## MoV2 (Fd-3m)
DFT (PBE) results
remark: without LO-TO splitting
highest zone-center phonon frequency: 435 cm⁻¹

## hexagonal zinc sulfide
DFT (PBEsol) results
remark: without LO-TO splitting
highest zone-center phonon frequency: 337 cm⁻¹
observed: ZnS (F-43m): highest zone-centre phonon = 277.5 cm⁻¹ (16 K, Raman scattering)

## CaSrSn₂O₆ (P4/mmm, tetragonal)
DFT (PBEsol) results
remark: without LO-TO splitting
highest zone-center phonon frequency: 787 cm⁻¹

## NbMo (Cmmm, orthorhombic), (100) plane strained biaxially by +3%, remaining dimensions unchanged
DFT (PBEsol) results
remark: without LO-TO splitting
highest zone-center phonon frequency: 215 cm⁻¹

## CdHgS₂ (P4̄m2, tetragonal)
Stillinger-Weber (force field) results
remark: without LO-TO splitting
highest zone-center phonon frequency: 368 cm⁻¹

## Al₄SbP₃ (P4̄3m, cubic), uniaxial strain ∥ [001]: +2%
DFT (PBE) results
remark: without LO-TO splitting
highest zone-center phonon frequency: 399 cm⁻¹

## AlMoN₂ (P3̄m1, trigonal)
PET-OMat-S (machine-learned potential) results
remark: without LO-TO splitting
highest zone-center phonon frequency: 724 cm⁻¹

## Cu2InScO4 (P-3m1), on the lattice of Cu2InAlO4
PBE+U+D3(BJ) results
remark: without LO-TO splitting
highest zone-center phonon frequency: 778 cm⁻¹

## wurtzite gallium nitride (P6₃mc, hexagonal), (112̄0) biaxial strain, ε = +1.5%
DFT (PBE) results
remark: without LO-TO splitting
highest zone-center phonon frequency: 636 cm⁻¹
observed: unstrained GaN (P63mc): highest zone-centre phonon = 692 cm⁻¹ (300 K, inelastic x-ray scattering)

## rock salt lithium bromide
PBE+D3 results
remark: without LO-TO splitting
highest zone-center phonon frequency: 152 cm⁻¹
observed: LiBr (Fm-3m): highest zone-centre phonon = 170 cm⁻¹ (film, far-infrared transmission)

## ScHO₂ (Cmc2₁, orthorhombic), at a pressure of 4 GPa
r2SCAN+D3(BJ) results
remark: without LO-TO splitting
highest zone-center phonon frequency: 3032 cm⁻¹

## Ga3Al3NP5 (Cm)
MACE-MPA-0+D3(BJ) (machine-learned potential) results
remark: without LO-TO splitting
highest zone-center phonon frequency: 554 cm⁻¹

## SiGe (P3̄m1, trigonal), (0001) biaxial strain, ε = -2.4%
DFT (PBEsol) results
remark: without LO-TO splitting
highest zone-center phonon frequency: 492 cm⁻¹
observed: Si0.5Ge0.5 (diamond-type random alloy, Fd-3m): highest zone-centre phonon = 490 cm⁻¹ (film, 300 K, Raman scattering)

## rock salt indium nitride (Fm3̄m, cubic), at a pressure of 3 GPa
DFT (PBE) results
remark: without LO-TO splitting
highest zone-center phonon frequency: 262 cm⁻¹
observed: InN (F-43m): highest zone-centre phonon = 457 cm⁻¹ (film, Raman scattering)

## cubic strontium titanate (Pm3̄m, cubic), +3% [001] uniaxial strain, lateral dimensions fixed
DFT (PBE) results
remark: without LO-TO splitting
highest zone-center phonon frequency: 494 cm⁻¹
observed: unstrained SrTiO3 (cubic perovskite, Pm-3m): highest zone-centre phonon = 546 cm⁻¹ (earlier experimental reports)

## SnPtS₄ (P2/m, monoclinic)
PBE+D3(BJ) results
remark: without LO-TO splitting
highest zone-center phonon frequency: 332 cm⁻¹

## Ga₂AlAs₃ (P3m1, trigonal), +2% [112̄0] uniaxial strain, lateral dimensions fixed
MACE-MPA-0 (machine-learned potential) results
remark: without LO-TO splitting
highest zone-center phonon frequency: 326 cm⁻¹

## SrZrO2Br2 (P4mm)
PBE+D3(BJ) results
remark: without LO-TO splitting
highest zone-center phonon frequency: 521 cm⁻¹

## Li₂SrHfGe₂ (P6̄2m, hexagonal)
PET-MAD-S 1.6+D3(BJ) (machine-learned potential) results
remark: without LO-TO splitting
highest zone-center phonon frequency: 423 cm⁻¹

## CaLa2Sc (P-3m1)
optB88-vdW results
remark: without LO-TO splitting
highest zone-center phonon frequency: 145 cm⁻¹

## rock salt hafnium nitride
DFT-LDA results
remark: without LO-TO splitting
highest zone-center phonon frequency: 524 cm⁻¹

## cubic perovskite barium titanate
rigid-ion Morse (force field) results
remark: without LO-TO splitting
highest zone-center phonon frequency: 644 cm⁻¹
observed: BaTiO3 (tetragonal perovskite, P4mm): highest zone-centre phonon = 520 cm⁻¹ (powder, 300 K, Raman spectroscopy)

## B2 TiFe
SevenNet-l3i5 (machine-learned potential) results
remark: without LO-TO splitting
highest zone-center phonon frequency: 180 cm⁻¹

## beta-tin selenide, (010) plane strained biaxially by +1.6%, remaining dimensions unchanged
rev-vdW-DF2 results
remark: without LO-TO splitting
highest zone-center phonon frequency: 162 cm⁻¹